DFT results

AuKSe (Cmcm) / DFT-LDA / calculated minimum direct band gap: 1.864 eV
Zr4InN3 (P63/mmc), neutral Zr vacancy (3-fold site), 48-atom cell / DFT-LDA / electronic density of states near the Fermi level (within about 0.4 eV): 0.333 states/eV per atom
ZnRh₅ (P4/mmm), (101) surface, thickness t = 13.1 Å / SevenNet-0 (machine-learned potential) / specific surface energy: 1.8 J m⁻²
SnAg₅, (010)-oriented slab, parent-cubic {110} orientation, thickness of about 9 Å, with replacement of the outermost silver by gold / GGA-PBEsol / mean nearest-neighbour distance: 2.768 Å / geometric thickness (center to center of the outermost atoms): 6.994 Å / first-neighbor distance from a substitutional site to the film's host atoms: 2.732 Å
AgLaSb₂ (P4/nmm), (100) surface, thickness t = 6.6 Å / GGA-PBEsol / calculated energy gap: 0.0 eV; vs experimental value: bulk AgLaSb2 (P4/nmm): band gap 0 eV (a metal, no gap)
MgNiO2 (Pmmm), Mn substituting for Ni, 1 in 8 / SOGGA11 (remark: doubtful: it includes the strain energy of another functional's geometry) / substitution energy: -1.4 eV
TlK₂Cl₃ (Immm), (001) surface, thickness t = 6.7 Å / rVV10+SOC / VBM depth below vacuum: 5.0 eV
AlTa₃ (Cmcm), (001) surface, thickness t = 4.7 Å / v2-sregTM / electronic density of states near the Fermi level (within about 0.2 eV): 1.214 states/eV per atom
AlNb₂Ta (P4/mmm), Mn-on-Ta substitution (Mn_Ta), 1 of 8 replaced / HSE / electronic density of states near the Fermi level (within about 0.4 eV): 0.546 states/eV per atom
Mg3RhPd2Ga3 (P-62m), neutral Rh-on-Mg antisite, 27-atom cell / HSE (remark: doubtful: the cells may differ in a second way, such as a distortion that only some of them made, so their differences needn't come from the stated change) / electronic density of states near the Fermi level (within about 0.4 eV): 0.259 states/eV per atom
Pt₄Y₂Sr₃ (C2/m) / PET-OMAD-S (machine-learned potential) / V/N: 26 Å3/atom
CoPTe (P2₁/c) / r2SCAN+rVV10 (remark: doubtful: the gap is so narrow that the bands may be crossed or inverted) / calculated energy gap: 0.0 eV
GaFeCsF₆ (P312) / GGA-PBEsol / C44: 10.78 GPa / maximum local spin moment: 3.529 μB / ν (Hill average): 0.368 / longitudinal sound velocity vl (polycrystalline): 3.571 km/s / transverse acoustic velocity vT in polycrystalline form: 1.631 km/s / elastic Debye temperature θD: 209.4 K
WMn2Al (Fm-3m), (110) surface, 4.1 Å film / GGA-PBEsol / net spin moment: 0.7 Bohr magnetons per atom
rhombohedral Sb, Mg at a substitutional site (Mg_Sb), 1 of 32 replaced / HSE / substitution energy: -0.1 eV
AuFe₂Zr₃ (P4/mmm) / HSE / electronic density of states near the Fermi level (within about 0.2 eV): 0.464 states/eV per atom
CrKS₂ (P3̄m1), (112̄0) surface, thickness t = 5.4 Å / PBEsol+DMFT / largest lasting magnetic moment of any d shell in the paramagnetic regime: 3.113 μB / max. instantaneous d moment: 3.328 μB
CuRhTi₆ (I4/mmm), (100) surface, thickness t = 10.6 Å / DFT-LDA / electronic density of states near the Fermi level (within about 0.2 eV): 1.303 states/eV per atom
Ta2W2Se7Te (Pm), Nb substituting for Ta (next to 5 Se and 1 Te), 1 in 4 / rVV10 / electronic density of states near the Fermi level (within about 0.4 eV): 0.513 states/eV per atom
K2TeI4 (I4/mmm), neutral I vacancy, 28-atom cell / mBJ / net spin magnetic moment per cell: 1 μB / maximum local spin moment: 0.407 μB
Sc₅GeSe₅ (C2/m), (100) surface, thickness t = 5.7 Å / HSE / work function φ: 3.9 eV
HgSe (Pnma) / rev-vdW-DF2 / ΔHf: -0.1 eV per atom; vs experimental value: HgSe (cubic, F-43m): formation enthalpy -59 kJ/mol
Sn₂HfSiO₈ (I4̄m2), neutral Sn vacancy (V_Sn) (8-fold site), periodic cell with 48 atoms / r²SCAN / average outward breathing displacement of the defect's nearest neighbours: 0.329 Å / maximum host-atom displacement: 0.435 Å
IrGe₂ (C2/m), neutral Ge vacancy (V_Ge) (site 2 of 3), periodic cell with 36 atoms / AM05 (remark: doubtful) / electronic density of states near the Fermi level (within about 0.4 eV): 0.393 states/eV per atom
Mg₂Sr₆N (Fm3̄m), neutral Sr antisite on the Mg site (Sr_Mg), 36-atom simulation cell, with respect to the elemental phases / r2SCAN+SOC / defect formation enthalpy ΔHf: 0.8 eV
Ti₂C (Pnma) / PBEsol+DMFT / largest lasting magnetic moment of any d shell in the paramagnetic regime: 0.106 μB / max. instantaneous d moment: 1.571 μB / quasiparticle mass renormalization: 1.139
Zn₂CdSe₃ (P31m), (101̄0) surface, thickness t = 6.1 Å / HSE12s+SOC / calculated minimum direct band gap: 2.836 eV
CrNi₁₂Ge₅ (C2/m), two dopants in close proximity / r2SCAN+rVV10 / electronic density of states near the Fermi level (within about 0.4 eV): 0.645 states/eV per atom / spin polarization near EF: 11.81 % / net spin magnetic moment per cell: 8.239 μB / maximum local spin moment: 2.934 μB / pairwise interaction energy ΔE_int (positive = repulsive): -0.029 eV
In4NPAs2 (P-42m), Ge substituting for As, 1 in 8 / DFT-LDA / substitution energy: 1.1 eV
ordered W₀.₅Mo₀.₅S₁.₅Se₀.₅ (P2/m), ultrathin sheet, layer number N = 1 / DFT-LDA (remark: doubtful) / VBM depth below vacuum: 5.5 eV
TiCoPtAl (R3m), Nb substituting for Ti, 1 in 8 / r²SCAN (remark: doubtful) / substitution energy: 1.3 eV
rhombohedral TiBaO₃ (R3m), Si-on-O substitution (Si_O), 1 of 21 replaced / HSE / calculated width of the largest electronic gap close to EF: 1.842 eV / calculated occupied-unoccupied gap: 1.842 eV / net spin magnetic moment per cell: 2 μB / maximum local spin moment: 0.722 μB; vs experimental value: undoped TiBaO3 (tetragonal, P4mm): band gap 3.2 eV